Simulation summary

YCuAs2 in P4/nmm / r2SCAN+rVV10 / mean atomic volume: 18 A^3/atom [measured: volume = 18.67 Å³/atom (293 K, diffraction)]